Computed values

PET-OMat-S (machine-learned potential) gives Sc3BSn (Pm-3m) (+1% uniaxial strain along [111]) an atomic volume of 20.3 Å³/atom. As measured, unstrained Sc3BSn (Pm-3m) has a volume of 19.10 Å³/atom (diffraction).
PBE+D3(BJ) predicts that ordered WS1.25Se0.75 (P3m1, trigonal) (-1.5% biaxial strain in the (0001) plane, other dimensions held) has a calculated direct band gap of 1.169 eV.
r²SCAN predicts that Ta3VW2N6 (Pmm2, orthorhombic) (+3% biaxial strain in the (001) plane) has an average DOS within approximately ±0.4 eV of the Fermi level of 0.356 states/eV per atom, a strain energy per atom of 43.72 meV atom⁻¹ and an average in-plane stress (tensile positive) of 21.59 GPa.
LDA gives MnFe3Ge8 (C222, orthorhombic) (+2% uniaxial strain along [010]) an atomic volume of 13.6 Å³/atom.
PBEsol gives CSi7 (Amm2) (-1% uniaxial strain along [010]) a cell parameter a of 3.639 Å, a b of 7.291 Å, a unit cell dimension c of 10.41 Å, a theoretical density of 2.508 g/cm3, an average nearest-neighbor distance ⟨dNN⟩ of 2.136 Å and a shortest center-to-vertex distance in the C coordination polyhedron of 1.980 Å.
GFN1-xTB (tight binding) predicts that ordered MoS1.5Se0.5 (Pmn21, orthorhombic) (+3% biaxial strain in the (010) plane) (remark: doubtful: it relaxed to a cell whose proportions differ from the given one's by over 8%) has a strain energy per atom of 17.52 meV atom⁻¹ and an average in-plane stress (tensile positive) of 4.845 GPa.
PBEsol gives RhPtCu2Al8 (C222, orthorhombic) (remark: doubtful: it includes the strain energy of another functional's geometry) a formation energy of -0.44 eV per atom.
PBE gives TiO2 (P3221, trigonal) a calculated direct band gap of 3.471 eV. When TiO2 (anatase, I41/amd) is measured, the smallest direct gap is 3.5 eV.
PBE+D3(BJ) predicts that VSnS2Se2 (P3m1, trigonal) (+1% biaxial strain in the (0001) plane) has an average DOS within approximately ±0.2 eV of the Fermi level of 0.428 states/eV per atom, a spin polarisation in the vicinity of the Fermi level of 78.20 %, a largest single-site spin moment (m_max) of 1.218 μB, a strain energy per atom of 1.835 meV atom⁻¹ and an average in-plane stress (tensile positive) of 1.261 GPa.
PBEsol gives an isolated sheet of PbCl2 an EA of 4.30 eV.
r²SCAN+D3(BJ) predicts that MoNbAl4 (P2, monoclinic) has a calculated bandgap of 0.00 eV.
LDA gives ZrSiO4 (Cmmm, orthorhombic) an atomic volume of 10.0 Å³/atom. Experiment gives ZrSiO4 (I41/amd) a volume of 10.93 Å³/atom (diffraction).
LDA gives ordered Sn0.25Si0.25Ge0.5 (P-4m2, tetragonal) (-1% uniaxial strain along [100]) an atomic volume of 23.9 Å³/atom.
PBE gives Si2GeN4 (P21/m, monoclinic) an average electron effective mass of 0.42 m_0.
PBE0@PBE gives LuF3 (P-3m1, trigonal) a calculated bandgap of 10.77 eV.
HSE06 predicts that wurtzite CdSe has a calculated bandgap of 1.61 eV. Experiment gives it a band gap of 1.7 eV (hexagonal).
HSE06@PBE predicts that a sheet of In3GaSe3S (+2.4% biaxial strain in its plane) (remark: doubtful) has an EA of 4.51 eV.
SevenNet-0 (machine-learned potential) gives La2YLuO6 (P3m1, trigonal) (P3m1 order with 10% unlike pairs) an energy difference ΔE with respect to the P3m1 arrangement having 20% dissimilar-atom pairs of -6.978 meV atom⁻¹.
PBE gives VMoS2Se2 (P-6m2) (on the lattice of WMoS2Se2) a magnetic moment of 0.15 μ_B/atom.
PBE gives TaW2MoP4 (Pmm2, orthorhombic) (+1% uniaxial strain along [100]) an average DOS within approximately ±0.2 eV of the Fermi level of 0.403 states/eV per atom, a strain energy per atom of 1.155 meV atom⁻¹ and an applied uniaxial stress (σ > 0 for tension) of 2.680 GPa.
PBEsol predicts that ordered Ga0.5Al0.5N (P3m1, trigonal) (+1.6% biaxial strain in the (0001) plane) has a perpendicular strain ε⊥ along the (0001) normal of -0.847 %.
PBEsol predicts that CuPt-type In0.5Ga0.5As (+1.2% biaxial strain in the (0001) plane) has a strain energy per atom of 2.737 meV atom⁻¹ and an average in-plane stress (tensile positive) of 1.486 GPa.
PBE predicts that Si2GeO6 (C222) (-1% biaxial strain in the (001) plane) has a strain energy per atom of 1.244 meV atom⁻¹ and an average in-plane stress (tensile positive) of -1.168 GPa.
PBEsol predicts that Pb2SiC (Cm, monoclinic) has an atomic volume of 21.3 Å³/atom.